First-principles data

Calculations on NdSbSe (space group Pnma, orthorhombic) with r2SCAN+rVV10 yield a ρ_calc of 6.96 g/cm^3 and a decomposition energy (negative if stable) of 120 meV atom⁻¹.
With r2SCAN+U, we obtain for CuPdO2 (space group I4_122, tetragonal) a bulk elastic modulus of 173 GPa.
Calculations on BaNb7O9 (space group P4/mmm) with r2SCAN yield an average volume per atom of 12.9 A^3/atom. In the lab, BaNb7O9 (P4/mmm) shows a volume of 12.86 Å³/atom (diffraction).
With r2SCAN, we obtain for the (015) surface of CoNiPt (space group Imm2) a surface energy of 2.10 J m-2.
With r2SCAN, we obtain for Sc2O3 (space group C2/m, monoclinic) an enthalpy of formation of -3.79 eV/atom. Experimentally, Sc2O3 (Ia-3) has a formation enthalpy of -1908.7 kJ/mol (298 K).
With Boltzmann equation in r2SCAN, with Pb's mass set to 118.7, we obtain for half-Heusler TiNiPb (space group F-43m, cubic) (temperature: 300, mass of: Pb, mass: 118.7) a wave-like tunneling fraction of the lattice thermal conductivity at 300 K from the Boltzmann transport equation in r2SCAN with the mass of one element altered of 1.00 %, a Γ_4ph/Γ_total of heat-carrying phonons at 300 K (r2SCAN, BTE, mass of one element changed) of 6.0 %, a Λ50 at 300 K (phonon BTE, r2SCAN, mass of one element changed) of 70.7 nm, a BTE-calculated LTC along the a axis at 300 K using r2SCAN with one element assigned a different mass of 13.11 W m-1 K-1, a κL along b at 300 K (r2SCAN, phonon BTE, modified mass for one element) of 13.11 W m-1 K-1 and a κL along c at 300 K (r2SCAN BTE, mass of one atomic species changed) of 13.11 W m-1 K-1.
With r2SCAN, we obtain for Sc3Se2S2 (space group C2/m, monoclinic) an enthalpy of formation of -2.10 eV/atom.
Calculations on TlYO3 (space group Ibca) with r2SCAN, of the electrons alone, at long wavelengths yield a n_max − n_min of 0.021 and an optical refractive index of 2.237.
Calculations on Li4Ir3F (space group P6_3/mmc, hexagonal) with r2SCAN+rVV10 yield an average volume per atom of 11.8 A^3/atom.
Calculations on KNbMo2Si6N12 (space group P-62m, hexagonal) with r2SCAN yield a magnetic moment per atom of 0.00 μB per atom.
Calculations on the (001) surface of CdSi7P2 (space group I-4m2) with r2SCAN yield an ionization energy of 3.69 eV.
With r2SCAN, we obtain for Fe2AlB2 (space group Cmmm) an average volume per atom of 9.1 A^3/atom. In the lab, it shows a volume of 9.28 Å³/atom (diffraction).
Calculations on half-Heusler YPtSb (temperature: 300, bands: hse06, carriers: holes, doping: 19) with r2SCAN's bands fitted to HSE06's (with spin-orbit coupling) yield a band gap used in the calculation (HSE06 with spin-orbit coupling) of 0.58 eV.
Calculations on the (110) surface of Fe3Pt (space group Pm-3n, cubic) with r2SCAN yield a surface energy of 2.28 J m-2.
With r2SCAN+D4, we obtain for ZnGeS3 (space group Cm, monoclinic) an enthalpy of formation of -0.57 eV/atom.
Calculations on CaGa2O4 (space group Pna2_1, orthorhombic) with r2SCANh yield a theoretical bandgap of 4.69 eV.
With r2SCAN, we obtain for the (0001) surface of Ca6Ta7N14 (space group R-3, rhombohedral) a surface energy of 1.35 J m-2.
With r2SCAN+U, we obtain for NpWO6 (space group Pc, monoclinic) a frequency of the lowest-lying optical mode of 63 1/cm.
Calculations on InAl3As4 (space group I-42m, tetragonal) with r2SCAN+rVV10 yield a lattice contribution to the thermal conductivity at 300 K, maximized over direction (Boltzmann equation, r2SCAN functional) of 25.78 W m-1 K-1.
With r2SCAN, we obtain for LiGe (space group Cmcm, orthorhombic) a current spin polarization P (majority minus minority) of 0.00 %, a lowest Drude plasma frequency in any crystal direction of 3.80 eV, a largest plasma energy ħω_p along any direction of 6.18 eV, a product of bulk resistivity and electron mean free path of 16.8 10⁻¹⁶ Ω m², a (ρλ)_min (best transport axis) of 12.1 10⁻¹⁶ Ω m² and a worst-axis ρλ product of 29.9 10⁻¹⁶ Ω m².
Calculations on Li2W4O8I3Br7 (space group P-1, triclinic) (temperature: 300) with r2SCAN+rVV10 yield a lattice contribution to the thermal conductivity at 300 K, maximized over direction (Boltzmann equation, r2SCAN functional) of 3.95 W m-1 K-1, an average lattice thermal conductivity κL at 300 K without isotope scattering (Boltzmann transport equation, r2SCAN) of 2.23 W m-1 K-1, a four-phonon scattering rate of heat-carrying phonons normalized to their total rate at 300 K (Boltzmann equation, r2SCAN functional) of 19.0 % and a phonon mean-free-path at a normalised accumulated thermal conductivity of 0.5 at 300 K (Peierls–Boltzmann equation, r²SCAN) of 5.6 nm.
With DD-RSH-CAM with spin-orbit coupling, we obtain for GaAlF6 (space group R-3, rhombohedral) a theoretical smallest vertical gap relative to the band gap Eg, both from DD-RSH-CAM of 0.00 eV.
With r2SCAN, we obtain for Bi3Os2ReO11 (space group Pnnn, orthorhombic) an average volume per atom of 12.1 A^3/atom.
With Boltzmann transport at a constant relaxation time (r2SCAN's bands fitted to HSE06's, with spin-orbit coupling), we obtain for Cu2ZnSnO4 (space group C2/m, monoclinic) (temperature: 600, bands: hse06, doping: 21) a peak thermoelectric power factor (PF) for holes at 600 K with a constant relaxation time of 10 fs of 65.8 μW/(cm K²), a maximum p-type power factor along the best axis at 600 K (τ = 10 fs) of 91.7 μW/(cm K²) and a thermoelectric power factor (PF) anisotropy ratio, best/worst axis, with hole doping optimised for the best axis (T = 600 K) of 6.3.